Calculated properties

Li3Mn3Ti2O10 (P-1)
functional: r²SCAN+U
calculated band gap: 1.46 eV

dithallium triselenide (Tl2Se3) (C2/c)
functional: optB86b-vdW
calculated band gap: 0.59 eV

Ba2ZnTeO6 (C2/m)
functional: HSE06
calculated band gap: 3.85 eV
expt.: Ba2ZnTeO6 (12-layer polytype, R-3m): band gap = 3.52 eV (powder, UV-visible absorption)

gadolinium tritelluride (GdTe3) (Cmcm)
functional: HSE06
calculated band gap: 0.00 eV